DFT results

Task: estimate the r2SCAN meta-GGA result for Nb₅NiAuGa [Fmmm].
Answer: formation energy from the elements -0.22 eV/atom

Q: What does r2SCAN meta-GGA give for La₉Ni₂As₈ [R3̄m]?
A: The mass density is 6.14 g/cc, the formation energy with respect to competing phases is 30 meV/atom, the E_coh is 5.12 eV/atom and the N(EF) is 0.17 per eV per atom.

Q: What does r2SCAN meta-GGA give for Li₇GaSi₂ [R3m]?
A: The magnetic moment per atom is 0.00 Bohr magnetons per atom.

Q: What does r2SCAN+U give for Rb2MgCrF6 [P4/mbm]?
A: The mass density is 4.21 g/cc and the formation energy with respect to competing phases is 33 meV/atom.

Q: What does r2SCAN+rVV10 give for LiLuS₂ [I4₁/amd]?
A: The mass density is 5.34 g/cc, the formation energy with respect to competing phases is 12 meV/atom and the E_coh is 5.19 eV/atom.

Q: What does r2SCAN+U give for LiMn2F5 [I41/amd]?
A: The volume is 14.3 Å^3/atom.

Task: estimate the r2SCAN meta-GGA result for MgMnVTe₃ [Amm2].
Answer: magnetic moment per atom 0.00 Bohr magnetons per atom

Q: What does r2SCAN meta-GGA give for Li₂Ca₃Si₂B₁₂ [I4/mmm]?
A: The K0 is 94 GPa.

Task: estimate the r2SCAN meta-GGA result for chromium(III) fluoride [R3̄c].
Answer: maximum local magnetic moment 2.37 μ_B, spontaneous magnetization 0.00 T and lowest energy among non-FM spin configurations, referenced to FM -13 meV per magnetic atom
Experimentally, CrF3 (R-3c) has an ordered moment of 3 μB (rhombohedral VF3 type, for Cr, neutron diffraction).

Task: estimate the HSE06 hybrid DFT result for AcAlI [P3̄m1].
Answer: theoretical band-gap energy 0.00 eV

Q: What does r2SCAN meta-GGA give for Na₄CoH₆ [Im3̄m]?
A: The mass density is 1.80 g/cc, the formation energy with respect to competing phases is 92 meV/atom, the E_coh is 2.30 eV/atom and the N(EF) is 0.13 per eV per atom.

Q: What does HSE06 hybrid DFT give for La₂NiRhO₆ [P2₁/c]?
A: The maximum local magnetic moment is 1.68 μ_B, the spontaneous magnetization is 0.00 T and the lowest energy among non-FM spin configurations, referenced to FM is -2 meV per magnetic atom.

Task: estimate the r2SCANh result for Li2CdGeO4 [I-42m].
Answer: formation energy from the elements -1.93 eV/atom

Task: estimate the r2SCAN meta-GGA result for Y2BeThO6 [Cmc21].
Answer: mass density 6.59 g/cc, formation energy with respect to competing phases 121 meV/atom and E_coh 7.17 eV/atom

Q: What does r2SCAN meta-GGA give for BaCaSn [P4/nmm]?
A: The mass density is 4.20 g/cc, the formation energy with respect to competing phases is 11 meV/atom and the E_coh is 3.28 eV/atom.

Q: What does r2SCAN meta-GGA give for CsRhAgAs [P4/nmm]?
A: The volume is 27.1 Å^3/atom.

Q: What does HSE06 hybrid DFT give for lithium metaborate [I4̄2d]?
A: The theoretical direct gap Eg^dir is 9.30 eV, the mass density is 2.91 g/cc and the formation energy with respect to competing phases is -19 meV/atom.
In the lab, LiBO2 (P21/c) shows an optical gap of 7.56 eV (vacuum-UV transmission cutoff) and a density of 2.18 g/cm³.

Q: What does r2SCAN+rVV10 give for lanthanum tantalum oxynitride [I2₁2₁2₁]?
A: The formation energy from the elements is -2.29 eV/atom.

Q: What does GGA-PBE give for FeTiTaO₆ [P4̄2₁m]?
A: The magnetic moment per atom is 0.00 Bohr magnetons per atom.

Q: What does r2SCAN meta-GGA give for LiRu₄ZnP₄ [I4mm]?
A: The mass density is 6.26 g/cc, the E_coh is 4.75 eV/atom and the N(EF) is 0.271 per eV per atom.

Q: What does HSE06 hybrid DFT give for double perovskite Sr₂NiUO₆?
A: The band gap narrowing due to parallel spin alignment (HSE06) is 0.01 eV and the HSE06 band gap in the ferromagnetic state is 3.25 eV.

Q: What does r2SCAN+rVV10 give for TlRuBrF₅ [P2₁/m]?
A: The mass density is 5.87 g/cc, the formation energy with respect to competing phases is 22 meV/atom and the E_coh is 3.67 eV/atom.

Task: estimate the r2SCAN meta-GGA result for MgCd3(CO3)4 [R-3].
Answer: magnetic moment per atom 0.00 Bohr magnetons per atom

Task: estimate the r2SCAN meta-GGA result for BeB2O4 [I-4].
Answer: volume 6.9 Å^3/atom